Computed values

PET-OMat-S (machine-learned potential) run on TaTiN2 (tantalum titanium nitride) [#44], biaxial ε∥ = +1%, (010) plane finished: atomic volume = 10.5 Å^3/atom
DFT-LDA run on HfTe2 (hafnium telluride) [#164] finished: atomic volume = 27.6 Å^3/atom
DFT (r2SCAN) run on intermetallic NbW [#65] finished: atomic volume = 16.8 Å^3/atom
DFT (PBE) run on Hf3CoNiSi3 (hafnium cobalt nickel silicide) [#38], biaxial ε∥ = +1.6%, (001) plane finished: atomic volume = 15.5 Å^3/atom
DFT (PBE) run on intermetallic Mn2ZnCuIn8 [#89] finished: atomic volume = 20.9 Å^3/atom
DFT (PBE) run on ordered Sc0.5Ga0.5N [#156], at 5 gigapascals finished: atomic volume = 12.9 Å^3/atom
DFT-LDA run on intermetallic RuCoAl2 [#225] finished: atomic volume = 12.0 Å^3/atom
DFT-LDA run on VPtNi [Imm2] finished: atomic volume = 12.4 Å^3/atom
GFN1-xTB (tight binding) run on Ti7NbC4 (titanium niobium carbide) [#160] finished: atomic volume = 12.0 Å^3/atom
PET-MAD-S 1.6 (machine-learned potential) run on ordered Mg0.75Zn0.25O [#221], biaxial ε∥ = -1.6%, (001) plane finished: atomic volume = 9.2 Å^3/atom
CHGNet 0.3.0 (machine-learned potential) run on GaAlN2 [Pmc21] finished: atomic volume = 11.1 Å^3/atom
DFT (PBEsol) run on smithsonite (ZnCO3) [R-3c], at 15 GPa finished: atomic volume = 8.5 Å^3/atom; vs lab value: ZnCO3 (R-3c) at ambient pressure: volume 9.39 Å³/atom (diffraction)
DFT (PBE) run on rutile-type CoF2 finished: atomic volume = 12.0 Å^3/atom; vs lab value: volume 11.68 Å³/atom (diffraction)
DFT (PBEsol) run on Zr3N2O3 [#63], [001] axis strained uniaxially by -1% finished: atomic volume = 14.0 Å^3/atom
Vashishta (force field) run on 4H-SiC, at 12 GPa, starting from the P63mc structure (form 1) finished: atomic volume = 9.8 Å^3/atom; vs lab value: SiC (24-layer polytype, R3m) at ambient pressure: volume 10.37 Å³/atom (diffraction)
DFT-LDA run on BaPbZr2O6 [Amm2] finished: atomic volume = 14.3 Å^3/atom
DFT (PBE) run on PbGeTi2O6 [#107], biaxial ε∥ = -1%, (001) plane finished: atomic volume = 13.9 Å^3/atom
PET-OMat-S (machine-learned potential) run on MnRu2Co [Imm2] finished: atomic volume = 12.9 Å^3/atom
PET-MAD-S 1.6 (machine-learned potential) run on AgNaF2 (silver sodium fluoride) [#166] finished: atomic volume = 13.3 Å^3/atom
MACE-MPA-0 (machine-learned potential) run on ordered Hf0.25Zr0.75Se2 [#121] finished: atomic volume = 24.6 Å^3/atom
DFT (PBEsol) run on In4Ga2As3Sb3 [#38], at 3 gigapascals finished: atomic volume = 22.7 Å^3/atom
MACE-MPA-0 (machine-learned potential) run on Co2Pt2GaGe (cobalt platinum gallium germanide) [#187] finished: atomic volume = 13.9 Å^3/atom
SevenNet-0 (machine-learned potential) run on Sr3SO6 [Cmcm], at 2 GPa finished: atomic volume = 18.0 Å^3/atom
DFT (PBE) run on ordered PdGe0.25Si0.75 [#6], biaxial ε∥ = +1.2%, (001) plane finished: atomic volume = 15.7 Å^3/atom